Simulation summary

[r²SCAN+rVV10] MoGe [No. 198]: elongation of the Wulff polyhedron = 1, flatness of the minimum-surface-energy crystal shape = 1, relative area of the most exposed facet family in the Wulff construction = 45 %, mean specific surface energy of the Wulff polyhedron = 2.077 J m⁻², E_f of a 5 nm nanoparticle = 0.144 eV atom⁻¹, sphericity of the Wulff shape = 0.96
[r2SCAN] GaTcGe [No. 139]: lowest antisite pair formation energy = -0.04 eV
[r²SCAN, without spin-orbit coupling, averaged at 300 K, over all directions] ordered Sn0.5Ge0.5S [No. 26]: avg. m_h* = 0.46 mₑ
[G0W0 from r²SCAN (with r²SCAN's spin-orbit coupling added)] AlMg2AgS4 [No. 121]: computed lowest direct energy gap at the G0W0 level including spin–orbit interaction = 4.31 eV, computed E_g,dir − E_g (G0W0+SOC) = 0.24 eV
[r²SCAN+rVV10] PbLi3 [No. 225]: density = 5.18 g/cm3, cohesion energy = 2.37 eV atom⁻¹, density of states at the Fermi level = 0.309 per eV per atom [experiment: density = 5.06 g/cm³ (β-Li3Bi type, X-ray density, X-ray diffraction)]
[r²SCAN+rVV10] boron [No. 58]: average volume per atom = 7.0 A^3/atom [experiment: B (R-3m): volume = 7.32 Å³/atom (diffraction)]
[r²SCAN+rVV10] SnHfTe4 [No. 36]: average volume per atom = 31.8 A^3/atom
[r2SCAN] AlB2-type zirconium diboride, dilute Sc impurity: Zr-site substitutional solution enthalpy of Sc = -3.15 eV, heat of solution of scandium on the zirconium sublattice at the solubility limit = -0.33 eV, change in supercell volume on replacing one zirconium atom with scandium = -1.0 Å³
[r²SCAN+rVV10] (10-10) alpha-germanium(IV) nitride surface: surface energy per unit area = 2.53 J m⁻²
[r2SCAN] (112) Hf3GeO8 surface [No. 121]: surface energy per unit area = 1.53 J m⁻²
[r2SCAN] RuCdTe4 [No. 10]: computed bandgap = 0.00 eV
[r2SCAN] (001) V2TiN surface [No. 129]: non-dissociative H2 adsorption energy with the r2SCAN functional = -0.15 eV
[HSE06 with spin-orbit coupling] K2PbBi2 [C2/m]: computed bandgap = 0.00 eV
[r²SCAN+rVV10, against HSE06's band edges] In2BaSe4 [No. 70], As_Se defect: distance of the deepest charge transition level from the closer band edge = 1.13 eV, donor ionisation energy (E_C − E_D) = 1.93 eV, dopant acceptor ionization energy E_A − E_V = 1.13 eV
[r2SCAN] Ba4Bi3 [I-43d]: average volume per atom = 43.5 A^3/atom [experiment: volume = 41.94 Å³/atom (diffraction)]
[r2SCAN] TlHf3N2 [P63/mmc]: magnetization M = 0.00 μB per atom
[r2SCAN] Fe3CoIn [Cm], (100) surface: r²SCAN adsorption energy of H = -0.52 eV, r²SCAN adsorption energy of N = -0.70 eV, E_ads(H) − E_ads(N) (r2SCAN) = 0.179 eV
[r2SCAN] WSi [P213]: lowest antisite pair formation energy = 2.43 eV
[r2SCAN] Sc2CuSe [Cmcm], neutral Cu vacancy: total magnetic moment change ΔM upon vacancy formation = 0.58 μB
[r²SCAN+rVV10] NiGe3S8F48 [No. 12]: shear elastic modulus = 6 GPa, modulus of elasticity in tension = 17 GPa
[QSGW] SnIn2Te [No. 122]: computed bandgap = 0.32 eV
[HSE06] Ni8MnRh15O32 [P1]: average volume per atom = 10.8 A^3/atom
[r2SCAN] GaTa3C2 [No. 194], non-spin-polarized: density = 13.45 g/cm3, cohesion energy = 7.59 eV atom⁻¹, density of states at the Fermi level = 0.081 per eV per atom
[r2SCAN] BaLiN [No. 131]: formation enthalpy = -0.49 eV atom⁻¹
[r2SCAN] Zr4Hf12N15F [No. 164], non-spin-polarized: average volume per atom = 11.8 A^3/atom
[r2SCAN] Ag7Al [P4/mmm]: density = 9.55 g/cm3, energy above the lowest-energy combination of other phases = 24 meV per atom, cohesion energy = 2.98 eV atom⁻¹, density of states at the Fermi level = 0.27 per eV per atom
[r²SCAN, harmonic] W5Si3 [I4/mcm]: r2SCAN frequency of the lowest optical mode at Γ (negative values denote imaginary frequencies) = 100 cm^-1, ω_max(Γ) (r2SCAN, no LO-TO splitting) = 472 cm^-1, r2SCAN minimum phonon frequency ω_min over cell-doubling modes (< 0 if imaginary) = 62 cm^-1, largest imaginary phonon frequency (r2SCAN, given as negative, 0 if none) = 0 cm^-1, phonon cutoff frequency from r2SCAN = 472 cm^-1, r²SCAN mean phonon frequency = 221 cm^-1
[r2SCAN] ordered GaSb0.5P0.5 [No. 122]: r2SCAN high-frequency relative permittivity = 12.23
[r²SCAN+U] MnLaCaSbO6 [No. 7]: shear elastic modulus = 64 GPa, modulus of elasticity in tension = 168 GPa
[r2SCAN] PdNa3As3 [No. 62]: average volume per atom = 23.0 A^3/atom
[LDA] (10-12) Pb3La5 surface [No. 193]: work function φ = 3.35 eV
[the study of a defect (r²SCAN, against HSE06's band edges)] LuAP [No. 62], F_i defect: formation energy of the defect with the Fermi level at mid-gap, under growth conditions that favour it = 3.70 eV, interstitial incorporation energy of fluorine from its elemental phase, with the Fermi level at the centre of the band gap = 0.36 eV